Simulation summary

SrMnCr4O8 [Imm2] | PBE+U | formation energy per atom: -2.2 eV/atom
face-centered cubic Ta | ADP (force field) | volume: 19 Å^3/atom [experimental value: Ta (P-421m): volume 18.41 Å³/atom (diffraction)]
Zn4HfSiO8 [I-4] | SevenNet-0 (machine-learned potential) | isotropic shear modulus μ (Hill approximation): 28.44 GPa | polycrystalline Young's modulus (Hill): 78.69 GPa | elastic tensor component C11: 133.2 GPa | elastic tensor component C12: 99.83 GPa | elastic tensor component C13: 99.81 GPa | elastic tensor component C33: 150.2 GPa
MnFe2 [C2/m], biaxially strained by -2.4% in the (010) plane, cell otherwise fixed | PBEsol (remark: doubtful) | total energy per atom referenced to zero strain: 20.23 meV/atom